First-principles data

When tetragonal Zn2SnSe4 (P-42m) is calculated with HSE06, the volume per atom is 25.8 Å³ per atom.

When the neutral v_In defect (site 5 of 7) in triclinic In7GaAsSb7 (P1) (48-atom supercell, elemental reference states) is calculated with SevenNet-0 (machine-learned potential), the energy of formation is 1.93 eV.

We ran PBEsol on the (110) surface of tetragonal Pb4Se3Te (P4/mmm) (15.5 Å thick layer) and found that its ionization energy is 4.42 eV.

When the In_Sb defect in cubic Pt7Sb (Fm-3m) (25% In doping) is calculated with LDA, the DOS near EF (about ±0.4 eV) is 1.002 states/eV per atom.

We ran r²SCAN on C substituting for B in ZrCo3B2 (P6/mmm) (1 in 12) and found that its cell length a is 4.829 Å, its unit cell dimension c is 3.002 Å, its mean distance between the dopant and its 6 nearest neighbours is 1.981 Å and its volume change per atom is -0.400 %.

We ran HISS on the (110) surface of tetragonal Y2PtIn (P4/mmm) (10.0 Å thick layer) (remark: doubtful: it includes the strain energy of another functional's geometry) and found that its γ_surf is 0.97 J/m².

When rock-salt uranium arsenide is calculated with r²SCAN (remark: doubtful), the volume per atom is 26.2 Å³ per atom. As measured, it has a volume of 23.96 Å³/atom (diffraction).

When orthorhombic LaPdIn4 (Cmcm) is calculated with r²SCAN, the E_form is -0.64 eV atom⁻¹.

When the neutral v_Si defect in triclinic Y6Si2SbTe3 (P-1) (36-atom supercell, elemental reference states) is calculated with r²SCAN+SOC (remark: doubtful: it includes the strain energy of another functional's geometry), the energy of formation is 2.75 eV.

When substitutional vanadium on the Ti site (site 2 of 2) in orthorhombic HfTi2SiO8 (Cmm2) (1 in every 4 substituted) is calculated with r²SCAN+rVV10, the computed widest band gap in the vicinity of the Fermi level is 0.681 eV and the computed electronic gap between occupied and empty levels is 0.681 eV.

When the In_Cd defect (site 5 of 6) in orthorhombic Cd2SSe (Pmm2) (1 in every 16 substituted) is calculated with r²SCAN, the substitution energy is 0.85 eV.

When orthorhombic Zr2TaGe6 (C222) is calculated with PET-MAD-S 1.6 (machine-learned potential), the bulk elastic modulus is 114 GPa.

We ran PBEsol on rhombohedral Cd2Zn3S2Se3 (R3m) and found that its computed Eg^dir is 0.684 eV.

We ran HSE06 on tetragonal CdZn2HgSe4 (I-4) and found that its computed energy gap is 1.38 eV.

We ran PBEsol on monoclinic CuIn5Se8 (C2) and found that its cell length a is 8.116 Å, its cell parameter along the b axis is 11.51 Å and its unit cell dimension c is 8.119 Å.

When the (110) surface of cubic Ti2FeIr (Fm-3m) (8.5 Å thick layer) is calculated with PBEsol, the electron work function is 4.51 eV.

We ran r²SCAN+rVV10 on the (11-20) surface of rhombohedral Be6NiZn (R-3m) (3.7 Å thick layer) and found that its DOS near EF (about ±0.2 eV) is 0.331 states/eV per atom.

When MoFe4Pt (F-43m) is calculated with PBEsol (remark: doubtful), the DOS near EF (about ±0.4 eV) is 0.781 states/eV per atom, the spin polarization ratio near the Fermi energy is -2.89 % and the largest on-site spin moment is 1.696 μ_B.

When the (110) surface of tetragonal Y5Pd4Ga (P4/mmm) (9.8 Å thick layer) is calculated with r²SCAN, the electron work function is 3.29 eV.

We ran PBEsol on tetragonal HfPdCuSi2 (I-4m2) and found that its volume per atom is 14.6 Å³ per atom.

When a sheet of Ti2ZrMoTe8 (P2/m) (1 layer) is calculated with HISS (remark: not the ground state; doubtful: this k-mesh is coarse for a metal), the electron work function is 5.20 eV.

We ran HSE12s on the (11-20) surface of trigonal SrMg2P2 (P-3m1) (12.8 Å thick layer) and found that its ionization energy is 4.70 eV.

We ran PBEsol on the (010) surface of monoclinic SrZnSn2 (P21/m) (9.0 Å thick layer) (remark: doubtful) and found that its DOS near EF (about ±0.2 eV) is 0.359 states/eV per atom.

When the (10-10) surface of hexagonal Pd6Sn2Si (P-62m) (6.0 Å thick layer) is calculated with OFR2, the electron work function is 4.53 eV.

When the neutral v_Mo defect (site 1 of 3) in monoclinic W2Mo3S6Se4 (Cm) (30-atom supercell, elemental reference states) is calculated with PET-OMat-S+D3(BJ) (machine-learned potential), the energy of formation is 5.68 eV.

We ran PBEsol on the Pt_Ni defect in tetragonal TiNi2Cu (P4/mmm) (12.5% Pt doping) and found that its DOS near EF (about ±0.4 eV) is 0.526 states/eV per atom.

We ran PET-OMAD-S (machine-learned potential) on the (010) surface of monoclinic Sc6SiS5 (C2/m) (16.5 Å thick layer) and found that its γ_surf is 1.17 J/m².

We ran EAM (force field) on the (110) surface of Fe5PtPd3Ni (P4mm) (7.5 Å film) and found that its γ_surf is 1.89 J/m².

We ran AM05 on the W_Ag defect (5-fold site) in tetragonal Ag6GeSO8 (I41/amd) (1 in every 12 substituted) (remark: doubtful: it includes the strain energy of another functional's geometry) and found that its substitution energy is 0.36 eV.

We ran PBEsol on MgRh3B (Pm-3m) and found that its bulk elastic modulus is 198 GPa.

When tetragonal Sr2Rh4GeSb3 (P-4m2) is calculated with r²SCAN, the DOS near EF (about ±0.4 eV) is 0.599 states/eV per atom.

We ran LDA on monoclinic Sc8Ir4ZnIn (C2/m) (remark: doubtful: it includes the strain energy of another functional's geometry) and found that its E_form is -0.71 eV atom⁻¹.